Compound & Space group & System & Functional & Remark & Result & experiment \\
\hline
rutile titanium dioxide & - & (001) biaxial strain, ε = -1% & DFT-r2SCAN & doubtful: two programs disagree under PBEsol & static dielectric constant ε$_{0}$ 294.6 & unstrained TiO2 (rutile, P42/mnm): static permittivity = 100 (ceramic) \\
cubic Rb$_{2}$KInF$_{6}$ & Fm$\bar{3}$m, cubic & - & DFT-r2SCAN & - & lattice constant a 9.126 angstrom; density 3.835 g cm⁻³; average nearest-neighbor distance 2.349 angstrom; minimum distance from In to its nearest neighbors 2.076 angstrom; maximum distance from In to its first-shell neighbors 2.076 angstrom & a = 9.091 Å (298 K, X-ray powder diffraction) \\